Computed values

With LDA, we obtain for hexagonal RbVBr3 (P63/mmc, hexagonal) (-1.5% [1-100] uniaxial strain) a magnetization M of 0.6 Bohr magnetons per atom. With HSE06+D3, we obtain for 1T-HfSe2 (P-3m1) (+3% uniaxial strain along [0001], other dimensions held) a theoretical direct band gap of 2.244 eV, a reciprocal of the direction-averaged inverse hole effective mass of 0.266 m_0, a strain energy of 1.169 meV per atom and a σ (uniaxial, tension positive) of 0.547 GPa. In the lab, unstrained HfSe2 (1T, P-3m1) shows a smallest direct gap of 2.02 eV (reflectivity). With HSE06, we obtain for rhombohedral Cd2Sn2ZnSe5 (R3m, rhombohedral) (at p = 4.5 GPa) a density of states N(E) averaged over approximately E_F ± 0.2 eV of 0.056 states/eV per atom. Calculations on tetragonal V6AlGa (P-4m2, tetragonal) with PBEsol+DMFT yield a theoretical E_gap of 0.0 eV. Calculations on tetragonal Nb4P5 (I4/m, tetragonal) with GAM yield a density of states N(E) averaged over approximately E_F ± 0.2 eV of 0.493 states/eV per atom. Calculations on trigonal MgZn7S7Se (P3m1, trigonal) with optB88-vdW yield an average volume per atom of 21 Å³ per atom. Calculations on orthorhombic V2Pd2GeSi (Pmc21, orthorhombic) with r2SCAN yield a polycrystalline P-wave velocity of 5.324 km/s, an aggregate shear-wave velocity V_S of 2.994 km/s and a Θ_D (elastic) of 407.1 K. With HSE06, we obtain for tetragonal Ni3Ag (I4/mmm, tetragonal) (remark: doubtful: it includes the strain energy of another functional's geometry) a heat of formation of 0.2 eV per atom. With r2SCAN, we obtain for rhombohedral KNaLiCu3P2 (R3m, rhombohedral) a theoretical E_gap of 0.6 eV. Calculations on orthorhombic LiCaCl3 (Cmc21, orthorhombic) (applied [001]–[010] shear of +2.25%) with HSE06+D3 yield a theoretical E_gap of 6.8 eV. With rev-vdW-DF2, we obtain for monoclinic N2SeS2O2 (C2/c, monoclinic) a m_e* of 2.44 m_0. Calculations on tetragonal Cs3RbS2 (P-4m2, tetragonal) with LDA yield a lowest ω_opt(Γ) (< 0 if imaginary) of 39.02 cm⁻¹. With PBEsol, we obtain for tetragonal DyCu2Si2 (I4/mmm, tetragonal) (+2% uniaxial deformation along [001], cell otherwise fixed) a theoretical E_gap of 0.0 eV. Calculations on orthorhombic NiAg (Pmma, orthorhombic) (ferromagnetically ordered) with r2SCAN yield a density of states N(E) averaged over approximately E_F ± 0.4 eV of 0.970 states/eV per atom, a spin polarization near E_F of -61.48 % and a highest spin moment of any atom of 0.533 μB. Calculations on orthorhombic Ca2Pd3O5 (Cmmm, orthorhombic) (at p = 15 GPa) with PBEsol yield an average volume per atom of 11 Å³ per atom. Calculations on C5H12N2S (P21/c) (at 2 GPa) with HSE06+D3(BJ) yield an average volume per atom of 8 Å³ per atom. Measurements on C5H12N2S (P21/c) at ambient pressure find a volume of 9.82 Å³/atom (293 K, diffraction).